Calculated properties

We ran AM05 on a sheet of Pt₃S₂Te₃Se and found that its calculated bandgap energy is 0.55 eV. When the (001) surface of Ba2Si3O8 (space group P21/c) (13.9 Å film) is calculated with PBEsol+D3(BJ), the calculated bandgap energy is 1.38 eV. We ran HISS on TiRh₄Al₅ (space group P4/mmm) and found that its calculated bandgap energy is 0.00 eV. When CoPS (0 1 0) (space group Pmn2₁) (4.4 Å thick film) is calculated with LDA, the calculated bandgap energy is 0.00 eV. In experiments on bulk CoPS (pyrite-type derivative, tetragonal), the band gap is 0.4 eV (298 K). We ran HSEsol on Zr₄AuGe (1 0 1) (space group P4/mcc) (4.2 Å thick film) and found that its calculated bandgap energy is 0.00 eV. When scheelite-type BaWO4 (space group I41/a) is calculated with HSE06, the calculated bandgap energy is 5.84 eV. When BeHgS₂ (space group Pna2₁) is calculated with HSE12s, the calculated bandgap energy is 2.69 eV. We ran HSE06 on the (100) surface of Ta4Mo (space group I4/m) (10.9 Å film) and found that its calculated bandgap energy is 0.00 eV. When SrZn₂GeSi (1 0 0) (space group I4mm) (8.7 Å thick film) is calculated with PBEsol, the calculated bandgap energy is 0.00 eV. When a (100) film of Ba₃AuAg₃ (thickness: approx. 11 Å, indexing: ordered cell) is calculated with HISS+SOC, the calculated bandgap energy is 0.00 eV. We ran HSE06 on BaCuSe₂ (0 0 1) (space group P4/nmm) (9.4 Å thick film) and found that its calculated bandgap energy is 0.00 eV. When Y3Cu2Au (space group P4/mmm) is calculated with r2SCAN+SOC, the calculated bandgap energy is 0.00 eV. We ran HSE12s on LiScF4 (space group I41/a) and found that its calculated bandgap energy is 9.60 eV. We ran HSE06 on W₂Te₃Se₃ (space group P1̄) and found that its calculated bandgap energy is 0.00 eV. We ran HSE06 on a (111) film of Hf3Si (about 7 Å thick, with Ti for the outermost Hf) and found that its calculated bandgap energy is 0.00 eV. We ran HSEsol on the (100) surface of V5Al3 (space group I-4m2) (7.4 Å film) and found that its calculated bandgap energy is 0.00 eV. When IrSn₂ (space group Fm3̄m) is calculated with WC, the calculated bandgap energy is 0.00 eV. Measurements on it find a band gap of 0 eV (a metal, no gap). When MoPt₂Ge₃ (1 1 0) (space group Pmc2₁) (10.1 Å thick film) is calculated with HSE06, the calculated bandgap energy is 0.00 eV. When the (10-10) surface of LaRh2NiGa4 (space group R-3m) (6.0 Å film) is calculated with HSE06, the calculated bandgap energy is 0.00 eV. When Sr₂ScBiO₆ (space group R3̄) is calculated with RS-DDH, the calculated bandgap energy is 4.05 eV. We ran HSE06 on CdZn₃S₄ (112̄0) (space group R3m) (9.6 Å thick film) and found that its calculated bandgap energy is 3.22 eV. In experiments on Cd0.25Zn0.75S (alloy, P63mc), the band gap is 3.2 eV (film, optical absorption). We ran BLYP on Zr₅Se₈ (space group R3̄m) and found that its calculated bandgap energy is 0.00 eV. When the (100) surface of Al6AsSb5 (space group C2) (19.3 Å film) is calculated with HSE12, the calculated bandgap energy is 1.43 eV. When TaMoRuCoRh₄ (space group Amm2) is calculated with PBEsol, the calculated bandgap energy is 0.00 eV.